| Compound | Space group | Case | Method | Cell volume per atom [Å^3/atom] | measured |
|---|---|---|---|---|---|
| Mg₃W₂B₁₀ | C2/m | - | GGA-PBE | 9.0 | - |
| Li5Te2Br | Imm2 | - | HSEsol | 23.7 | - |
| Cs₂FeSnF₆ | Immm | - | r²SCAN+U | 18.1 | - |
| SrP₂N₄ | Cm | - | r²SCAN | 12.3 | - |
| WOs | Pmma | ISPIN = 1 | GGA-PBE | 15.2 | - |
| Ge₂S₃I₂ | P3̄ | - | r²SCAN+D4 | 33.6 | - |
| K₃P (tripotassium phosphide) | P3̄c1 | - | r²SCAN | 35.0 | - |
| OsP₃ | P1̄ | - | r²SCAN | 15.4 | - |
| LaRu₂P₂ | I4/mmm | - | GGA-PBEsol | 17.1 | - |
| AgAs2P2Br | P-1 | - | r²SCAN | 24.9 | - |
| VAs₂ (vanadium diarsenide) | C2/m | - | r²SCAN | 16.0 | - |
| Ca₂SnBr₆ | P3̄m1 | - | r²SCAN+rVV10 | 32.7 | - |
| Ca₂Pt₂Tl | Immm | - | r²SCAN | 22.8 | - |
| Be₂BO₂(BO₃) | Ima2 | - | r²SCAN | 8.4 | - |
| CrZnAsSe | P3m1 | - | r²SCAN | 19.8 | - |
| VPt2Zn | I4/mmm | - | r²SCAN | 14.4 | - |
| K4CuAs2 | R-3m | - | GGA-PBE | 36.5 | - |
| Sc₂Zr₃Sb₃ | P6₃/mcm | - | r²SCAN | 22.3 | - |
| KNaO | P6₃/mmc | - | r²SCAN | 16.8 | - |
| FeCoPt₂ | P4/mmm | - | r²SCAN+rVV10 | 13.5 | - |
| Li₅AuO₄ | I4̄ | - | r²SCANh | 9.6 | - |
| SmZn₅ | P6/mmm | - | r²SCAN+rVV10 | 16.7 | volume 17.68 Å³/atom (diffraction) |
| NaSrBO3 | P21/c | - | r²SCAN | 12.1 | - |
| TlMgBrCl₂ | P4/mbm | - | r²SCAN+rVV10 | 25.4 | - |